First-principles data

chalcopyrite CdGeP$_{2}$
functional: optB86b-vdW
volume: 22.6 Å³/atom
observed: volume 22.15 Å³/atom (diffraction)

Ca$_{4}$S$_{3}$ in Pm-3m
functional: vdW-DF3-opt2
volume: 25.4 Å³/atom

InHf$_{3}$B$_{2}$ in P6$_{3}$/mmc
functional: r2SCAN meta-GGA
volume: 17.3 Å³/atom

CaCoTiP$_{3}$O$_{12}$ in R3c
functional: r²SCAN+U
volume: 12.7 Å³/atom

IrLaGe$_{3}$ in I4mm
functional: r2SCAN meta-GGA
volume: 20.0 Å³/atom

Mo$_{31}$SiS$_{64}$ in P-6m2
functional: r²SCAN+rVV10
volume: 18.1 Å³/atom

Pt$_{5}$CaAs in R-3
functional: r2SCAN meta-GGA
volume: 17.4 Å³/atom

La$_{2}$C$_{2}$Cl in C2/c
functional: r²SCAN+rVV10
volume: 20.7 Å³/atom

Y$_{2}$TeSe$_{2}$ in Immm
functional: r²SCAN+rVV10
volume: 31.6 Å³/atom

Fe2MoO4 in Cm
functional: r2SCAN meta-GGA
volume: 11.0 Å³/atom

BiAsS$_{3}$ in Pna2$_{1}$
functional: r2SCAN meta-GGA
volume: 26.2 Å³/atom

2H-SnS$_{2}$
functional: r²SCAN+rVV10
volume: 23.1 Å³/atom

K2Ga3 in I4/mmm
functional: r²SCAN+rVV10
volume: 26.8 Å³/atom

CrP3O9 in P21/c
functional: r²SCAN+U
volume: 14.7 Å³/atom
observed: volume 14.56 Å³/atom (diffraction)

InEu$_{3}$O in Pm-3m
functional: r2SCAN meta-GGA
volume: 25.4 Å³/atom

Al2SbP in P-4m2
functional: r2SCAN meta-GGA
volume: 24.7 Å³/atom

InSbSe in Pnma
functional: r²SCAN+rVV10
volume: 29.5 Å³/atom

Be15Ge16AsP32 in P-4
functional: r2SCAN meta-GGA
volume: 17.7 Å³/atom

W$_{17}$NiZn$_{18}$N$_{36}$ in P3m1
functional: r2SCAN meta-GGA
volume: 9.8 Å³/atom

RuCa$_{16}$Si$_{7}$O$_{32}$ in Cm
functional: r2SCAN meta-GGA
volume: 13.9 Å³/atom

Pb2Mn2CrO9 in P-1
functional: r²SCAN+U
volume: 13.1 Å³/atom
observed: volume 12.99 Å³/atom (diffraction)

Ca4ZrTi3Si4O20 in P-1
functional: r2SCAN meta-GGA
volume: 11.8 Å³/atom

Sc2Ti2O7 in Fd-3m
functional: r²SCAN+U
volume: 10.7 Å³/atom

ZnSc$_{2}$N in P4/nmm
functional: r2SCAN meta-GGA
volume: 15.1 Å³/atom

Cu$_{4}$Zr$_{3}$Ge$_{4}$ in Immm
functional: GGA-PBEsol
volume: 15.4 Å³/atom

MoGa$_{20}$Sc$_{11}$O$_{48}$ in F222
functional: r2SCAN meta-GGA
volume: 10.7 Å³/atom

Ca2LaIr in Pnma
functional: r2SCAN meta-GGA
volume: 30.8 Å³/atom

SnCa$_{2}$O$_{4}$ in Pbam
functional: r²SCANh
volume: 12.9 Å³/atom
observed: volume 13.02 Å³/atom (diffraction)

AuLa$_{4}$LiO$_{8}$ in Cmmm
functional: r2SCAN meta-GGA
volume: 14.8 Å³/atom
observed: volume 14.80 Å³/atom (diffraction)

SiSe in Cmc2$_{1}$
functional: r²SCAN+D4
volume: 24.6 Å³/atom

WZn$_{8}$Te$_{7}$O$_{32}$ in C2
functional: r²SCANh
volume: 11.0 Å³/atom

ZnBeGe$_{2}$As$_{4}$ in I-4
functional: r2SCAN meta-GGA
volume: 21.1 Å³/atom